Simulation summary

At the LDA level, rhombohedral S1 Sb1 Sc1 Te2 [R3m] shows a D(EF) of 0.009 states/eV per atom.

At the PBE0@PBE level, γ-gallium selenide shows a calculated maximum bandgap in the neighbourhood of the Fermi energy of 2.179 eV and a calculated energy gap between occupied and unoccupied states of 2.179 eV. As measured, it has a band gap of 2.0 eV.

At the HSE06@PBE level, the (11-20) surface of MgO2 [R-3m] (7.9 Å film) shows a calculated bandgap energy of 4.24 eV. Experiment gives MgO2 (Pa-3) an optical gap of 4.41 eV (nanostructure, UV-Vis absorption).

According to LDA, a (001) slab of orthorhombic Pt1 Si1 Ti1 [Pnma] (18.3 Å film) (remark: doubtful: it includes the strain energy of another functional's geometry) has a surface energy per unit area of 2.68 J m⁻².

At the HSE06 level, a neutral Al vacancy in wurtzite AlP [P63mc] (36-atom cell) shows a calculated energy gap between occupied and unoccupied states of 0.733 eV and a maximum local spin moment of 0.290 μ_B.

According to PBEsol, a bismuth-on-tin substitution in trigonal Ge3 Si2 Sn1 [P3m1] (1 in 4) has a ΔE_sub of 0.89 eV.

At the PBEsol level, a (111) slab of L12 La3In [Pm-3m] (14.7 Å film) shows a work function Φ of 3.11 eV.

At the PBEsol level, a neutral boron self-interstitial in cubic yttrium hexaboride [Pm-3m] (28-atom cell, Y-rich) shows an E_f of 3.91 eV.

At the PBE+D3(BJ) level, orthorhombic Al2 Br1 Cl1 Se2 [Pmm2] (under -1.2% of biaxial strain in the (001) plane (on the ordered crystal's own axes)) shows a unit-cell edge length a of 3.487 Å, a cell length b of 5.110 Å and a unit cell dimension c of 7.465 Å.

According to revPBE, a (001)-oriented film of cadmium oxide (about 7 Å thick, with Cu for the outermost Cd) (remark: doubtful: a missing or small moment may come from starting with too little spin, or none) has a density of states within about 0.2 eV of the Fermi energy of 0.997 states/eV per atom and a maximum local spin moment of 0.000 μ_B.

According to PBE, rhombohedral Cd1 Fe1 O2 [R-3m] has a density of states within about 0.4 eV of the Fermi energy of 0.613 states/eV per atom, a near-EF spin polarization of -94.06 % and a maximum local spin moment of 3.639 μ_B.

According to r²SCAN, a (001)-oriented film of Mo1 Ni1 (about 11 Å thick ({001} on the underlying tetragonal axes), with W for the outermost Mo) (remark: doubtful) has a work function Φ of 4.32 eV.

According to PBEsol, Si4GeC3 [P-43m] has a unit-cell edge length a of 4.664 Å.

According to PBE, a (001) slab of monoclinic Al1 In6 [C2/m] (9.4 Å film) has an average nearest-neighbor distance of 3.178 Å, a vertical distance between the film's topmost and bottommost nuclei of 7.963 Å and a shortest interatomic distance d_min of 3.132 Å.

According to PW91, trigonal Hg1 S1 Se1 Zn1 [P3m1] (remark: doubtful: it includes the strain energy of another functional's geometry) has a formation energy of -0.40 eV per atom.

At the r²SCAN level, a neutral oxygen interstitial in orthorhombic Hf1 Mo2 Si2 Zr1 [Pmc2_1] (24-atom cell) shows a maximum host-atom displacement of 0.191 Å.

According to PBEsol, a neutral Cd interstitial in Cd2Zn2S3Se [P3m1] (32-atom cell) has a maximum host-atom displacement of 0.476 Å.

At the PBE level, the (001) surface of LaMnSi2 [Cmcm] (8.1 Å film) shows a magnetic moment of 0.58 Bohr magnetons per atom.

At the rev-vdW-DF2 level, a neutral germanium-on-sulfur antisite in monoclinic Ge4 S1 Te3 [Cm] (32-atom cell, from the pure elements) (remark: doubtful: it includes the strain energy of another functional's geometry) shows an E_f of 1.69 eV.

At the LDA level, the (010) surface of monoclinic ZrO2 [P21/c] (5.2 Å film) shows an IP of 4.05 eV.

According to WC, the (10-10) surface of hexagonal-diamond Ge [P63/mmc] (17.3 Å film, hydrogen-capped) has an electron affinity (EA) of 3.62 eV.

At the LDA level, monoclinic As3 Ga1 In5 P3 [Pm] shows a cell volume per atom of 25.2 A^3/atom.

According to PBEsol, Cu2GaAlO4 [P-3m1] (under -1.2% of biaxial strain in the (0001) plane) has a unit-cell edge length a of 2.877 Å and a unit cell dimension c of 11.42 Å.

According to r²SCAN, YAl3F12 [Im-3m] has a crystallographic density Dx of 2.992 g/cc, an average nearest-neighbor distance of 1.808 Å, a unit-cell edge length a of 7.615 Å, a mean separation ⟨d⟩ between yttrium and its 6 closest neighbors of 2.096 Å and a mean separation ⟨d⟩ between aluminum and its 6 closest neighbors of 1.840 Å.